Calculated properties

| Compound | Space group | Case | Theory | Remark | Calculated band-gap energy [eV] | lab value |
|---|---|---|---|---|---|---|
| C3H6N2S | P21/c | at 1 GPa | LDA | doubtful: the cells may differ in a second way, such as a distortion that only some of them made, so their differences needn't come from the stated change | 3.20 | - |
| orthorhombic YScZr6Cu4 | Pmm2, No. 25 | - | SG4 | - | 0.00 | - |
| MnFe3Co2Pd4 | Pmm2 | - | PBEsol | doubtful | 0.00 | - |
| HfNbCGe | P-3m1 | - | PBEsol+DMFT | - | 0.00 | - |
| orthorhombic CsRb3P2Br10 | Pmm2, No. 25 | - | DD-PBE0 | - | 4.16 | - |
| monoclinic C2H10N2OSe3W | P2_1/c, No. 14 | same cell size and shape as C2H10N2OS3W | HSE06+D3 | - | 2.75 | - |
| tetragonal CaNi2AlSi | I-4m2, No. 119 | - | LAK | - | 0.00 | - |
| trigonal Pb3FeNb2O9 | P-3m1, No. 164 | same cell size and shape as Ba3FeNb2O9 | r2SCAN+rVV10 | - | 0.00 | - |
| 1T-niobium(IV) sulfide | - | under uniaxial strain of -1.2% in the [1-100] direction | r2SCAN+D3(BJ) | - | 0.00 | unstrained NbS2 (2H, P63/mmc): band gap = 0 eV (a metal, no gap) |
| Mn6ZnSn | P-6m2 | - | AM05 | not the ground state | 0.00 | - |
| W3TiS6Te2 | Imm2 | - | rVV10 | - | 0.00 | - |
| tetragonal Ti6MnCo | I4/mmm, No. 139 | at p = 4.5 GPa | r²SCAN | - | 0.00 | - |
| tetragonal Ta4Ir5P5 | I-4, No. 82 | at p = 6 GPa | HSE06 | - | 1.64 | - |
| orthorhombic BaLi2Pd | Cmcm, No. 63 | - | r²SCAN | - | 0.00 | - |
| Mg2Cd4Se2S3Te | Cm | +1.8% shear strain between [100] and [010] | HSE06 | - | 1.82 | - |
| tetragonal PO2 | I4_1/amd, No. 141 | - | HSE06 | - | 0.00 | - |
| rhombohedral Er2SbSe | R-3m, No. 166 | same cell size and shape as Sc2SbSe | HSE06 | - | 0.00 | - |
| rhombohedral RbSbTe2 | R3m, No. 160 | - | HSE06 | - | 1.05 | - |
| rhombohedral Pb2Cd2SSe3 | R3m, No. 160 | - | HSE06 | - | 1.39 | - |
| tetragonal InAl4As4Sb | I-4m2, No. 119 | +2.4% biaxial strain parallel to (001), zero out-of-plane strain | HSE06 | - | 1.47 | - |
| cubic ordered Mg0.25Zn0.75Se | P-43m, No. 215 | same cell size and shape as MgZn3Po4 | HISS | - | 1.69 | - |
| Cu2As2O7 | C2/m | -1.6% uniaxial strain along [001] | r²SCAN | - | 0.71 | - |
| monoclinic LiCdInTe2Se | Cm, No. 8 | - | evGW@r2SCAN | - | 2.40 | - |
| TiTe2 (titanium(IV) telluride) | - | 2D form | HSE06 | - | 0.00 | - |
| rhombohedral Pb4SnS4Te | R3m, No. 160 | - | HSE06 | - | 0.57 | - |
| cubic BaSnF6 (barium hexafluorostannate) | Fm-3m, No. 225 | biaxial ε∥ = -0.8%, (111) plane | GW (G0W0@r2SCAN) | - | 10.46 | - |
| rhombohedral Ga4Al2PSb5 | R3, No. 146 | biaxial ε∥ = -1.5%, (10-10) plane | HSE06 | - | 0.62 | - |
| Fe2AlB2 | Cmmm | +3.6% uniaxial strain along [100] | r²SCAN | - | 0.00 | unstrained Fe2AlB2 (Cmmm): band gap = 0 eV (metallic, no gap) |
| Ti5NbCu6 | Immm | - | vdW-DF3-opt2 | - | 0.00 | - |
| cubic Rb2NaFeBr6 | Fm-3m, No. 225 | - | vdW-DF2 | not the ground state | 0.45 | - |
| orthorhombic AgNaIn2Te4 | Fmm2, No. 42 | - | PBEsol | - | 0.24 | - |
| Ru2NiAl3 | P4/mmm | -1.6% uniaxial strain along [001] | MS-B86bl | - | 0.00 | - |